Computed values

compound & space group & case & functional & remark & result & experimental value \\
\hline
Sn2GeSiO8 & Cmmm & - & MACE-MPA-0 (machine-learned potential) & without LO-TO splitting & highest zone-center phonon 780 cm-1 & - \\
NbHfO4 & P2_12_12 & - & r2SCAN meta-GGA & - & formation energy -3.28 eV/atom & - \\
Ruddlesden–Popper Sn2Ba3O7 & - & - & DFT (PBE) & - & lowest optical phonon at the zone centre (negative if imaginary) 68.88 cm⁻¹ & - \\
GaNaOTe & R3m & P = 2 GPa & AM05 & doubtful & mean Fermi velocity 4.567 10⁵ m/s & - \\
AlTa6Sb & Pm-3 & - & DFT (PBEsol) & - & formation energy -0.08 eV/atom & - \\
Hg2SeTe & P-4m2 & on the lattice of Cd2SeTe & DFT (PBE) & - & bulk modulus 43 GPa & - \\
Sn3Si5 & C2/c & - & GFN1-xTB (tight binding) & - & elastic Debye temperature 310.2 K & - \\
TaVGe2Si2 & C2 & - & SevenNet-0 (machine-learned potential) & - & bulk modulus 161 GPa & - \\
Ga3AlAs4 & Amm2 & at 8 GPa & DFT-LDA & - & hole mass (harmonic mean over directions) 0.159 m_e & - \\
PdCoFe2 & P-6m2 & - & EAM (force field) & - & lowest optical phonon at the zone centre (negative if imaginary) 66.96 cm⁻¹ & - \\
CoBa2Si2O7 & P-42_1m & - & PBE+U & - & lattice constant a 8.294 Å; lattice constant c 5.460 Å & a = 8.171, c = 5.337 Å (293 K, diffraction) \\
Al2GaP3 & P3m1 & - & DFT (PBE) & - & electron effective mass 0.35 m_e & - \\